HfO6Pb2Ta [P4/mmm]
functional: PBE
DOS within ~0.2 eV of E_F: 0.326 states/eV per atom

LuGa2AlSe6 [R3]
functional: optB88-vdW
V/N: 24.0 A^3/atom

CdCl6PbSn [P312]
functional: PBE
remark: doubtful
direction-averaged hole mass m_h (harmonic mean): 0.877 m_0

C40 CrSi2
functional: SevenNet-0 (machine-learned potential)
V/N: 11.9 A^3/atom
measured: volume = 12.02 Å³/atom (diffraction)

O9Pb3SnTi2 [Pmm2], biaxial ε_∥ = +2.4%, (010) plane
functional: PBE
longest Pb–X distance (X = first-shell neighbor): 2.954 angstrom
perpendicular strain ε_⊥ along the (010) normal: -1.741 %

La2PbHfO6 [R-3], -1.5% biaxial strain in the (0001) plane
functional: PBE
E(ε) − E(0): 6.574 meV atom⁻¹
average in-plane stress (σ_xx + σ_yy)/2 (tensile > 0): -4.094 GPa

Co3Fe4Ni [Cmmm], [100]–[010] shear strain: +3%
functional: PBEsol
average nearest-neighbour interatomic distance: 2.398 angstrom
shortest center-to-vertex distance in the Fe coordination polyhedron: 2.394 angstrom
longest Fe–X distance (X = first-shell neighbor): 2.848 angstrom

YSc2AlN4 [Cm], -1.5% biaxial strain in the (100) plane
functional: r²SCAN+rVV10
direction-averaged hole mass m_h (harmonic mean): 0.554 m_0

CoNi2RuSi8 [P2/m], biaxial ε_∥ = -4.5%, (001) plane
functional: PET-OMat-S (machine-learned potential)
E(ε) − E(0): 31.06 meV atom⁻¹
average in-plane stress (σ_xx + σ_yy)/2 (tensile > 0): -8.753 GPa

FeB-type SiTi [Pnma], biaxial ε_∥ = +1.5%, (010) plane
functional: PBEsol
V/N: 14.8 A^3/atom

AlB5N6 [Amm2], at a pressure of 4 GPa
functional: PBE0@PBE
computed band-gap energy: 5.38 eV

O2SnZn [P3m1]
functional: HSE06
computed band-gap energy: 0.34 eV

Co2SnZn [P4/mmm], ferromagnetic (001) planes stacked antiferromagnetically
functional: PBEsol
V/N: 13.0 A^3/atom

TiS2, sheet, on the lattice of TiSe2
functional: HSE06
electron affinity (EA): 5.39 eV

GeN4Si2 [Pm], (001) plane strained biaxially by +2%, remaining dimensions unchanged
functional: PBE
m_e*: 0.37 m_0

Ag5CuSn2 [Pm]
functional: PET-MAD-S 1.6 (machine-learned potential)
bulk elastic modulus: 83 GPa